Simulation summary

When Sr2HfTiO6 in P4mm is calculated with WC (remark: doubtful: it includes the strain energy of another functional's geometry), the total energy with respect to the P4/mmm structure is -0.57 meV per atom.

We ran GGA-PBEsol on InGa5N6 in Cm (+0.5% biaxial strain in the (001) plane) and found that its hole effective mass (harmonic mean over directions) is 0.386 m₀, its E_strain is 0.542 meV per atom and its mean in-plane normal stress in the tension-positive convention is 1.529 GPa.

When Y2ScInN4 in I4/mmm (-1% biaxial strain in the (110) plane) is calculated with GGA-PBE (remark: without LO-TO splitting), the highest-frequency Γ mode without LO–TO splitting is 526 cm^-1.

We ran GGA-PBEsol on BaSrTi2O6 (BST50) in Amm2 and found that its volume per atom is 12.2 Å^3/atom.

When TiAl3 in I4/mmm (on the lattice of VAl3) is calculated with PET-MAD-S 1.6 (machine-learned potential), the lowest optical phonon frequency at Γ (imaginary shown as negative) is 243.8 cm^-1.

When TaNbMo2P4 in Imm2 is calculated with PET-OMat-S (machine-learned potential), the formation enthalpy is -0.79 eV per atom.

We ran LAK on a two-dimensional crystal of BiSbSTe2 (remark: doubtful) and found that its E_vac − E_CBM is 5.04 eV.

We ran r²SCAN on CsCaI2Br in Pmmm and found that its calculated lowest direct bandgap is 4.328 eV.

When MgHg3Zn2S6 in P3m1 is calculated with HSE06@PBE, the calculated lowest direct bandgap is 1.224 eV.

We ran r²SCAN on KAgSiF6 in F-43m and found that its formation enthalpy is -2.90 eV per atom.

When IrNi3Si4 in Pm (+1% biaxial strain in the (100) plane) is calculated with GFN1-xTB (tight binding) (remark: doubtful: it relaxed to a cell whose proportions differ from the given one's by over 8%), the E_strain is 1.356 meV per atom and the mean in-plane normal stress in the tension-positive convention is 1.236 GPa.

When GaAlO3 in R3c (+2.4% uniaxial strain along [0001], other dimensions held) is calculated with PBE+D3, the calculated lowest direct bandgap is 3.719 eV. When GaAlO3 (alloy, R-3c) is measured, the band gap is 6.45 eV (film, XPS energy-loss onset).

When chalcopyrite copper indium telluride is calculated with PBE+D3, the volume per atom is 29.9 Å^3/atom. As measured, it has a volume of 29.33 Å³/atom (diffraction).

We ran PET-OMAD-S (machine-learned potential) on ordered Cd0.5Zn0.5O in P3m1 (-0.75% biaxial strain in the (0001) plane) and found that its E_strain is 0.731 meV per atom and its mean in-plane normal stress in the tension-positive convention is -1.115 GPa.

When Sr2TiNbO6 in P4/mmm (-1% biaxial strain in the (001) plane) is calculated with GGA-PBE, the strain component in the direction normal to (001) is 0.565 %.

We ran GGA-PBEsol on In2CuP in Cmcm (on the lattice of Na2CuP) (remark: doubtful) and found that its mean density of states in a window of roughly ±0.2 eV centred on EF is 0.398 states/eV per atom.

When ordered W0.5Mo0.5O2 in Cmmm is calculated with GGA-PBEsol, the volume per atom is 10.9 Å^3/atom.

When face-centered cubic copper is calculated with CHGNet 0.3.0 (machine-learned potential), the volume per atom is 11.8 Å^3/atom. Experiment gives it a volume of 11.50 Å³/atom (diffraction).

We ran HSE03 on VNbO4 in P-4m2 and found that its highest spin moment of any atom is 1.536 μB.

When Ta4NbMo3C4 in Pm is calculated with r²SCAN+rVV10, the mean density of states in a window of roughly ±0.4 eV centred on EF is 0.385 states/eV per atom.

When IrCu in Cmmm (on the lattice of CoCu) is calculated with GGA-PBE, the mean density of states in a window of roughly ±0.2 eV centred on EF is 0.860 states/eV per atom and the avg. Fermi velocity vF is 4.540 10⁵ m/s.

We ran GGA-PBEsol on Cs2LiBiBr6 in Fm-3m (-0.5% uniaxial strain along [111]) and found that its calculated lowest direct bandgap is 3.226 eV.

When MoGeSi in I4mm (+2% biaxial strain in the (001) plane) is calculated with GGA-PBE, the E_strain is 13.95 meV per atom and the mean in-plane normal stress in the tension-positive convention is 7.644 GPa.

When ZrNbCu2 in Pmma is calculated with GGA-PBE, the calculated band gap is 0.00 eV.